Computed values

Al9Tl3N2 (P-3m1, #164) by GGA-PBEsol => electronic DOS in a window of about ±0.4 eV centered on the Fermi energy 0.356 states/eV per atom
Pd3Te8 (R-3, #148), ε_[0001] = +0.8%, uniaxial by optB88-vdW => electronic DOS in a window of about ±0.4 eV centered on the Fermi energy 0.539 states/eV per atom
Ca3MgAl16 (Pm) by GGA-PBEsol => electronic DOS in a window of about ±0.4 eV centered on the Fermi energy 0.453 states/eV per atom
HfFe2Al (P4/mmm, #123), P4/mmm site ordering, fraction of unlike pairs = 67% by GGA-PBEsol => electronic DOS in a window of about ±0.4 eV centered on the Fermi energy 1.058 states/eV per atom, largest atomic spin magnetic moment 0.391 Bohr magnetons, total energy with respect to the Fm-3m-ordered phase 45.20 meV per atom
TiCo2CuAlGa (Amm2, #38) by r²SCAN => electronic DOS in a window of about ±0.4 eV centered on the Fermi energy 0.564 states/eV per atom, configurational energy relative to the ordered Pmm2 structure containing 50% unlike pairs 3.984 meV per atom
Zr2TiCo2Si3 (Cmc2_1, #36), -1% isotropic strain within the (001) plane by HISS => electronic DOS in a window of about ±0.4 eV centered on the Fermi energy 0.429 states/eV per atom, E_strain 3.788 meV per atom, mean in-plane stress (negative in compression) -4.344 GPa
Hf2ZrNbS8 (P3m1, #156) by vdW-DF-cx => electronic DOS in a window of about ±0.4 eV centered on the Fermi energy 0.236 states/eV per atom
Cd3HfRh8 (P3m1, #156) by r²SCAN => electronic DOS in a window of about ±0.4 eV centered on the Fermi energy 0.710 states/eV per atom
InGa2S4 (Pm, #6) by r2SCAN+D3(BJ) => electronic DOS in a window of about ±0.4 eV centered on the Fermi energy 0.156 states/eV per atom
Sr2Ni4Mg3Zn3 (P6/mmm) by HISS => electronic DOS in a window of about ±0.4 eV centered on the Fermi energy 0.378 states/eV per atom
Ba2MnTeO6 (P4/mmm, #123), P4/mmm site ordering, fraction of unlike pairs = 33% by r²SCAN => electronic DOS in a window of about ±0.4 eV centered on the Fermi energy 0.101 states/eV per atom, spin polarisation in the vicinity of the Fermi level 34.30 %, largest atomic spin magnetic moment 3.679 Bohr magnetons, total energy with respect to the Fm-3m-ordered phase 85.95 meV per atom; vs experimental value: Ba2MnTeO6 (Fm-3m): ordered moment 4.34 μB (for Mn, 2.1 K, neutron powder diffraction)
Mn3P (I-4, #82) by BEEF-vdW (remark: doubtful) => electronic DOS in a window of about ±0.4 eV centered on the Fermi energy 1.112 states/eV per atom, spin polarisation in the vicinity of the Fermi level -5.99 %, largest atomic spin magnetic moment 1.146 Bohr magnetons
HfV2SnS8 (P2/m), no spin by r2SCAN+D3(BJ) => electronic DOS in a window of about ±0.4 eV centered on the Fermi energy 0.628 states/eV per atom, energy relative to the ferromagnetically initialized configuration 260.1 meV per V atom
Mn4CoNi7Al4 (P-43m, #215) by GGA-PBEsol => electronic DOS in a window of about ±0.4 eV centered on the Fermi energy 0.652 states/eV per atom, spin polarisation in the vicinity of the Fermi level -21.92 %, largest atomic spin magnetic moment 3.188 Bohr magnetons
TaWZr2S8 (P3m1, #156) by r2SCAN-L => electronic DOS in a window of about ±0.4 eV centered on the Fermi energy 0.337 states/eV per atom
Ni7Ge2Si2 (P3m1, #156), at a pressure of 9 GPa by GGA-PBEsol => electronic DOS in a window of about ±0.4 eV centered on the Fermi energy 0.485 states/eV per atom
MgZrCoIn (P4222) by GGA-PBEsol => electronic DOS in a window of about ±0.4 eV centered on the Fermi energy 0.587 states/eV per atom, highest Γ-point phonon frequency of the simulation cell 321.9 cm⁻¹, total energy with respect to the F-43m-ordered phase 150.7 meV per atom
Pt3Ni5Ge3Si5 (Cm), at 9 GPa by HSE => electronic DOS in a window of about ±0.4 eV centered on the Fermi energy 0.218 states/eV per atom
ordered HfV3Si0.5Ge1.5 (C2, #5) by GGA-PBEsol => electronic DOS in a window of about ±0.4 eV centered on the Fermi energy 0.913 states/eV per atom
ordered Nb2WSi1.5Ge0.5 (Imma, #74) by HISS => electronic DOS in a window of about ±0.4 eV centered on the Fermi energy 0.426 states/eV per atom
TiW2Mo4Al (R3m, #160), R3m site ordering, fraction of unlike pairs = 50% by rMS-RPBEl => electronic DOS in a window of about ±0.4 eV centered on the Fermi energy 0.861 states/eV per atom
Ag4Sn3Se8 (R-3m, #166), -2.4% isotropic strain within the (11-20) plane by r²SCAN => electronic DOS in a window of about ±0.4 eV centered on the Fermi energy 0.260 states/eV per atom, E_strain 8.485 meV per atom, mean in-plane stress (negative in compression) -2.252 GPa
Bi2O5 (C2/c, #15) by HLE17 => electronic DOS in a window of about ±0.4 eV centered on the Fermi energy 0.625 states/eV per atom
Cr4Ge2CN (P-3m1, #164), spin-paired calculation by r²SCAN => electronic DOS in a window of about ±0.4 eV centered on the Fermi energy 0.974 states/eV per atom, energy relative to the FM-initialized state 294.8 meV per Cr atom
MgMnSe2 (P4/mmm), at 10 GPa by GGA-PBEsol (remark: not the ground state) => electronic DOS in a window of about ±0.4 eV centered on the Fermi energy 0.385 states/eV per atom, spin polarisation in the vicinity of the Fermi level -17.86 %, largest atomic spin magnetic moment 3.878 Bohr magnetons, MCA energy (positive for easy-axis anisotropy) -0.018 meV per atom, magnetocrystalline anisotropy energy density (positive for an easy axis) -0.172 MJ/m³, orbital contribution to the magnetic moment of the most magnetic element 0.023 Bohr magnetons
WCo (Pmma, #51) by SCAN+rVV10 => electronic DOS in a window of about ±0.4 eV centered on the Fermi energy 0.803 states/eV per atom
VSn2TaTe7Se (Pm), at 8 GPa by r2SCAN-L => electronic DOS in a window of about ±0.4 eV centered on the Fermi energy 0.475 states/eV per atom
Nb6Fe7 (R-3m, #166), at a pressure of 4 GPa by GGA-PBEsol => electronic DOS in a window of about ±0.4 eV centered on the Fermi energy 1.196 states/eV per atom, spin polarisation in the vicinity of the Fermi level -7.38 %, largest atomic spin magnetic moment 1.154 Bohr magnetons
Ir3Fe (Cmcm, #63), (001)-plane biaxial strain: +2%, cell clamped out of plane by HSE => electronic DOS in a window of about ±0.4 eV centered on the Fermi energy 0.515 states/eV per atom, largest atomic spin magnetic moment 3.632 Bohr magnetons
Hf3NbSe7Te (P3m1, #156) by TM => electronic DOS in a window of about ±0.4 eV centered on the Fermi energy 0.269 states/eV per atom
NbMnAl (P6_3/mmc, #194), spin-paired calculation by GGA-PBEsol => electronic DOS in a window of about ±0.4 eV centered on the Fermi energy 1.429 states/eV per atom, E − E_FM (FM-initialized reference) 311.1 meV per Mn atom
CaPt4O8 (R-3m) by MS0 => electronic DOS in a window of about ±0.4 eV centered on the Fermi energy 0.640 states/eV per atom